Computed values

Q: What does PBEsol give for In3GaAlAs5(11-20) surface (R3m) (6.3 Å film)?
A: The ionization energy is 5.05 eV.

Task: estimate the HSE06@PBE result for a two-dimensional (2D) nanosheet of t-BaSnF4 (1 layer).
Answer: calculated smallest direct gap 5.566 eV

Task: estimate the HSE06@PBE result for InGaAlAs3(11-20) surface (P3m1) (6.2 Å film).
Answer: ionization energy 5.48 eV

Experimentally, Y2O3 (Ia-3) has a volume of 14.87 Å³/atom (diffraction).
Task: estimate the PBE result for Y2O3 (R-3c).
Answer: volume 14.8 Å³/atom

Q: What does MACE-MPA-0 (machine-learned potential) give for the (110) surface of IrMn (P4/mmm) (3.7 Å film)?
A: The surface energy is 2.34 J/m2.

Task: estimate the PBEsol result for a neutral magnesium vacancy (6-fold site) in Mg3Al2N4 (C2/c) (36-atom cell).
Answer: mean outward shift of the defect site's first shell of neighbours -0.339 Å and largest shift of a host atom 2.214 Å

Task: estimate the HSE06@PBE result for the (11-20) surface of Al3P2As (P3m1) (3.9 Å film).
Answer: electron affinity 3.45 eV

Task: estimate the r2SCAN result for a substitutional sulfur impurity at the chlorine site in B1 NaCl (1 in 16).
Answer: net spin moment of the cell 0.997 μB and largest spin moment on one atom 0.502 μB

Task: estimate the PBEsol result for a substitutional tungsten impurity at the hafnium site in rocksalt HfC (25% W).
Answer: lattice constant a 4.525 Å, mean distance from the doped site to its 6 nearest neighbours 2.262 Å and change in volume per atom -5.147 %

Q: What does revPBE give for InScAlGaO6 (R3) (remark: doubtful: it includes the strain energy of another functional's geometry)?
A: The energy of mixing from InAlGa2O6 and InSc2AlO6 in the R3 structure is -2.390 meV/atom.

Q: What does PBE give for Cs2Rb (Fmmm) (remark: doubtful)?
A: The density of states within about 0.2 eV of the Fermi level is 1.074 states/eV per atom.

Task: estimate the PBEsol result for WN (P63mc).
Answer: lattice constant a 2.886 Å and lattice constant c 6.401 Å

Q: What does LDA give for a two-dimensional (2D) nanosheet of 2H-WTe2 (2 layers)?
A: The electron affinity is 3.94 eV.

Q: What does SevenNet-l3i5+D3(BJ) (machine-learned potential) give for InGaAs2 (P3m1)?
A: The volume is 25.7 Å³/atom.

Q: What does MS2 give for a neutral phosphorus vacancy in B6P (R-3m) (28-atom cell, P-rich) (remark: doubtful: it includes the strain energy of another functional's geometry)?
A: The defect formation energy is 7.01 eV.

Task: estimate the PBE result for a substitutional tungsten impurity at the titanium site in Ti2MnCo (Fm-3m) (1 in 16) (remark: doubtful: it includes the strain energy of another functional's geometry).
Answer: substitution energy 0.92 eV